Calculated properties

Task: estimate the r2SCAN meta-GGA result for Ga2ZrO5 (space group C2/m, monoclinic).
Answer: volume per atom 12.1 Å³ per atom

Q: What does r2SCAN+rVV10 give for YInHfTe5 (space group P3m1)?
A: The volume per atom is 33.9 Å³ per atom.

Q: What does r2SCAN meta-GGA give for SrGePN3 (space group P21/c, monoclinic)?
A: The volume per atom is 14.0 Å³ per atom.

Q: What does r2SCAN+rVV10 give for Cr2SiBi (space group P4/nmm, tetragonal)?
A: The volume per atom is 17.8 Å³ per atom.

Task: estimate the r2SCAN+rVV10 result for Bi2Cu2O5 (space group Iba2).
Answer: volume per atom 13.2 Å³ per atom

Task: estimate the r2SCAN+D4 result for Bi2ZnTiO6 (space group R3, rhombohedral).
Answer: volume per atom 12.6 Å³ per atom

Task: estimate the r2SCAN+rVV10 result for Ti3PtP2 (space group Cmcm, orthorhombic).
Answer: volume per atom 15.5 Å³ per atom

Task: estimate the r2SCAN+U result for Fe17O24 (space group Pm).
Answer: volume per atom 10.9 Å³ per atom

Q: What does r2SCAN+rVV10 give for DyAl2PBr6 (space group Cm, monoclinic)?
A: The volume per atom is 28.1 Å³ per atom.

Task: estimate the r2SCAN+rVV10 result for ordered Sn0.5Ge0.5Te (space group R-3m, rhombohedral).
Answer: volume per atom 30.2 Å³ per atom

Task: estimate the r2SCAN meta-GGA result for Ga5C4 (space group P63/mmc, hexagonal).
Answer: volume per atom 12.4 Å³ per atom

Task: estimate the r2SCAN meta-GGA result for Co5Ir2Ga (space group Cmmm, orthorhombic).
Answer: volume per atom 12.5 Å³ per atom

Q: What does r2SCAN meta-GGA give for MnFe2O4 (space group R-3, rhombohedral)?
A: The volume per atom is 13.9 Å³ per atom.
As measured, MnFe2O4 (Fd-3m) has a volume of 10.96 Å³/atom (diffraction).

Task: estimate the r2SCAN meta-GGA result for V6CoP (space group Pm-3, cubic).
Answer: volume per atom 12.4 Å³ per atom

Task: estimate the r2SCAN meta-GGA result for CaAl5P3 (space group Pm, monoclinic).
Answer: volume per atom 20.4 Å³ per atom

Q: What does r2SCAN meta-GGA give for K2Ba(O2)2 (space group I4/mmm, tetragonal)?
A: The volume per atom is 24.9 Å³ per atom.

Q: What does r2SCAN meta-GGA give for MgAl3GeN5 (space group Pmn21, orthorhombic)?
A: The volume per atom is 10.9 Å³ per atom.

Task: estimate the r2SCAN+rVV10 result for ZnSeF6 (space group Pnma).
Answer: volume per atom 13.6 Å³ per atom

Task: estimate the r2SCAN+rVV10 result for Pm3TlC (space group Pm-3m, cubic).
Answer: volume per atom 25.9 Å³ per atom

Q: What does r2SCAN+rVV10 give for Y2GaP3 (space group I4/mmm, tetragonal)?
A: The volume per atom is 21.4 Å³ per atom.

Q: What does r2SCAN+U give for LaMoO3 (space group Pnma)?
A: The volume per atom is 13.5 Å³ per atom.

Task: estimate the r2SCAN+rVV10 result for Cr2Sn2S5 (space group P-1, triclinic).
Answer: volume per atom 20.7 Å³ per atom

Q: What does r2SCAN meta-GGA give for monoclinic WO2 (space group P21/c)?
A: The volume per atom is 11.1 Å³ per atom.
When it is measured, the volume is 11.09 Å³/atom (diffraction).

Q: What does r2SCAN+rVV10 give for ScAs3S6 (space group R-3m)?
A: The volume per atom is 19.4 Å³ per atom.